crystal  symmetry  system  measured  functional  remark  computed electronic band gap [eV]
HfCrRuAl  No. 216  biaxially strained by +1.6% in the (111) plane  -  HSE  -  0.3
W$_{2}$Co$_{2}$NiRh  No. 5  biaxially strained by -1.6% in the (001) plane  -  HSE  -  0.0
Mg2PN3  Cmc21  +2.4% biaxial strain in the (100) plane  unstrained Mg2PN3 (Cmc21): optical gap = 5.0 eV (at an unstated temperature, by diffuse reflectance spectroscopy)  HSE  -  4.8
Na$_{5}$AgAs$_{2}$  No. 166  -  -  HSE  -  0.9
NbSSe  P3m1  -  -  HSE06+D3(BJ)  -  0.0
TiNbNiAl5  P2  -  -  r²SCAN  -  0.0
HfSn$_{2}$Te$_{6}$  No. 12  -  -  LDA  -  0.0
hexagonal diamond Si  P63/mmc  -3.6% biaxial strain in the (11-20) plane, other dimensions held  unstrained Si (4-layer polytype, P63/mmc): band gap = 1.2 eV (optical transmission)  HSEsol  -  0.2
ferroelectric orthorhombic zirconia  -  biaxially strained by -1.5% in the (010) plane  unstrained ZrO2 (phase not stated): band gap = 5.8 eV  r²SCAN  -  4.4
MnAuNiAl  Pmmm  -  -  r²SCAN  not the ground state; doubtful: it relaxed to a cell whose proportions differ from the given one's by over 8%  0.0
LiYbAu$_{2}$P$_{2}$  No. 164  -  -  r²SCAN  -  0.0
SrMg$_{2}$Ti$_{2}$O$_{7}$  No. 8  -  -  HSE  -  3.8
Pd$_{2}$Ni$_{3}$In$_{2}$  No. 12  -  -  HSE  -  0.0
LiPd$_{2}$Sb  No. 225  -  -  sX-LDA  -  0.0
NbPdSi  No. 62  [100] axis strained uniaxially by +1%  -  HSE  -  0.0
Ca$_{6}$HfS$_{8}$  No. 225  [111] axis strained uniaxially by -3%  -  HSE  -  3.1